beta-VTeO4 (space group P21/c, No. 14) | r2SCAN+U | shear elastic modulus 30 GPa | elastic modulus 71 GPa
TaZn3 (space group Pm-3m, No. 221) | r²SCAN | shear elastic modulus 83 GPa | elastic modulus 210 GPa
FeCo3Al2 (space group P-3m1, No. 164) | r²SCAN | shear elastic modulus 117 GPa | elastic modulus 292 GPa
Ca5Al2Sb6 (space group Pbam) | r2SCAN+rVV10 | shear elastic modulus 28 GPa | elastic modulus 69 GPa; vs expt.: shear modulus 24.8 GPa (polycrystal, 300 K, ultrasonic sound velocities)
Ni2ScSbO6 (space group R3, No. 146) | r²SCAN | shear elastic modulus 90 GPa | elastic modulus 234 GPa
Kurrol's salt (NaPO3) (space group P21/c, No. 14) | r²SCAN | shear elastic modulus 24 GPa | elastic modulus 60 GPa
In4Bi3P (space group P-43m, No. 215) | r2SCAN+rVV10 | shear elastic modulus 18 GPa | elastic modulus 46 GPa
Fe13Ge2 (space group P-1, No. 2) | r²SCAN | shear elastic modulus 76 GPa | elastic modulus 197 GPa
Mg2Te3O8 (space group C2/c, No. 15) | r²SCAN | shear elastic modulus 35 GPa | elastic modulus 86 GPa
FeNiPt2 (space group P4/mmm) | r²SCAN | shear elastic modulus 104 GPa | elastic modulus 271 GPa
perovskite CaTiO3 (space group Pnma, No. 62) | r²SCAN | shear elastic modulus 113 GPa | elastic modulus 283 GPa; vs expt.: shear modulus 104 GPa (perovskite, isotropic aggregate value)
cubic K2SnCl6 (space group Fm-3m) | r2SCAN+rVV10 | shear elastic modulus 10 GPa | elastic modulus 26 GPa